{"compound": "NaLiTe", "space_group": "#129", "experimental value": "NaLiTe (Pnma): volume 25.07 Å³/atom (diffraction)", "method": "GGA-PBEsol", "volume [Å³ per atom]": 24.5}
{"compound": "WTiIr₂", "space_group": "#25", "method": "GGA-PBEsol", "volume [Å³ per atom]": 14.7}
{"compound": "Ga3AlSb4", "space_group": "Amm2", "method": "GGA-PBEsol", "volume [Å³ per atom]": 28.7}
{"compound": "zinc-blende gallium arsenide", "space_group": "#216", "experimental value": "volume 22.59 Å³/atom (diffraction)", "method": "PET-MAD-S 1.6 (machine-learned potential)", "volume [Å³ per atom]": 22.8}
{"compound": "Zr₂Ti₂NbWN₆", "space_group": "#156", "system": "superlattice, 2/2 stacking", "method": "PET-MAD-S 1.6 (machine-learned potential)", "volume [Å³ per atom]": 10.7}
{"compound": "FeCoPdPtB₄", "space_group": "#1", "system": "superlattice, 2/2 stacking", "method": "DFT-LDA", "volume [Å³ per atom]": 8.9}
{"compound": "ordered Mg₀.₅Zn₀.₅O", "space_group": "#115", "system": "superlattice, 2/2 stacking", "method": "GGA-PBEsol", "volume [Å³ per atom]": 11.9}
{"compound": "CaBrCl (calcium bromide chloride)", "space_group": "#18", "system": "superlattice, 2/2 stacking", "method": "MACE-MPA-0+D3(BJ) (machine-learned potential)", "volume [Å³ per atom]": 29.7}
{"compound": "AlGaB₄N₆", "space_group": "#6", "system": "superlattice, 2/2 stacking", "method": "MACE-MPA-0 (machine-learned potential)", "volume [Å³ per atom]": 7.6}
{"compound": "AlGaP2", "space_group": "P-4m2", "system": "4 + 4 superlattice", "method": "PET-MAD-S 1.6 (machine-learned potential)", "volume [Å³ per atom]": 20.4}
{"compound": "CuAu-ordered Al₀.₅Ga₀.₅N", "system": "superlattice, 1/1 stacking", "method": "GGA-PBE", "volume [Å³ per atom]": 11.2}
{"compound": "Ta3Nb3As2P4", "space_group": "Pmm2", "system": "2 + 2 superlattice", "method": "SevenNet-0 (machine-learned potential)", "volume [Å³ per atom]": 16.7}